Simulation summary

TiMo2SnS8 in No. 12
functional: MACE-MPA-0 (machine-learned potential)
remark: without LO-TO splitting
highest Γ-point phonon frequency: 332 cm-1

ReSSe, atomically thin sheet, lattice fixed to that of WSSe
functional: DFT (PBE)
D(E) averaged from about 0.2 eV below to about 0.2 eV above E_F: 1.270 states/eV per atom

WReSe4 in No. 187, at 3 gigapascals
functional: PBE+D3(BJ)
a-axis lattice constant: 3.225 angstrom
length of lattice vector c: 12.41 angstrom
density: 10.19 g/cc
mean nearest-neighbour distance: 2.522 angstrom
d_min(W–first shell): 2.524 angstrom
maximum first-shell bond length around tungsten: 2.524 angstrom

TaSbO5 in No. 107, at 2 gigapascals
functional: DFT (PBEsol)
conduction-band effective mass: 0.97 m0

yttrium niobate (YNbO4) in No. 115
functional: DFT (PBEsol)
remark: doubtful
conduction-band effective mass: 0.60 m0

Ni2GeSi in P21/m, +2% biaxial strain in the (001) plane, other dimensions held
functional: DFT (PBEsol)
mean nearest-neighbour distance: 2.315 angstrom
d_min(Ge–first shell): 2.352 angstrom
maximum first-shell bond length around germanium: 2.840 angstrom

TiMo7 in P2/m, +5.4% shear strain between [100] and [010]
functional: DFT (PBE)
D(E) averaged from about 0.2 eV below to about 0.2 eV above E_F: 0.568 states/eV per atom
strain energy per atom: 17.63 meV/atom
tangential stress: 6.433 GPa

zinc-blende GaP in F-43m, +2% biaxial strain in the (110) plane
functional: DFT-LDA
V/N: 20.3 Å3/atom
observed: unstrained GaP (F-43m): volume = 20.24 Å³/atom (diffraction)